Computed values

1. Pt2MnAl (space group I4/mmm): r2SCAN Mn-site V_zz 0.35 ×10²¹ V/m², asymmetry parameter of the electric field gradient at Mn 0.00, Mn NQCC (absolute value) 2.77 MHz, position of the highest-frequency peak in the manganese NQR spectrum 0.831 MHz, Al-site V_zz -0.04 ×10²¹ V/m²
2. MgS (space group R3m): r2SCAN electron effective mass in the ab plane 0.29 m₀, electron effective mass m_e* along the c direction 0.28 m₀
3. Ge2Br3F (space group C2/m): r²SCAN+rVV10 number of electrons in occupied 4s states per Ge atom 1.9, Ge 4s-band center vs. VBM (occupied states) -5.75 eV, number of electrons in occupied 4p states per Ge atom 1.3, Ge 4p-band center vs. VBM (occupied states) -3.09 eV, number of electrons in occupied 4p states per Br atom 5.3, Br 4p-band center vs. VBM (occupied states) -2.08 eV
4. BaAcBS4 (space group P21/m): r2SCAN average volume per atom 24.3 Å^3/atom
5. CuCoTe6 (space group R-3): r2SCAN calculated band gap including spin-orbit coupling 0.00 eV
6. NaPd(SO4)2 (space group C2/m): r2SCAN electron effective mass along the b axis 0.78 m₀, electron effective mass m_e* along the a direction 5.5 m₀
7. SrGeBi (space group Cmcm): r²SCAN+rVV10 interband imaginary permittivity ε″ at 3 eV 11, interband imaginary permittivity ε″ at 5 eV 7.5
8. C32H28Br2CuN4 (space group P-1): r²SCAN+rVV10 calculated band gap E_g 1.32 eV
9. BiInF4 (space group I41/amd): r2SCAN density ρ 6.43 g/cc
10. GdMg2Cu9 (space group P63/mmc): r2SCAN logarithmic derivative of the magnetic moment with respect to volume 0.03, bulk modulus of elasticity 111 GPa
11. In2Ga5 (space group C2/m): r2SCAN interband imaginary permittivity ε″ at 0.5 eV 141, interband imaginary permittivity ε″ at 0.75 eV 96, interband imaginary permittivity ε″ at 1 eV 78, interband imaginary permittivity ε″ at 1.25 eV 72, interband imaginary permittivity ε″ at 1.5 eV 55, interband imaginary permittivity ε″ at 2 eV 30
12. AgC6F5 (space group Cmcm): r²SCAN+rVV10 average volume per atom 12.6 Å^3/atom; vs measured: volume = 13.15 Å³/atom (173 K, diffraction)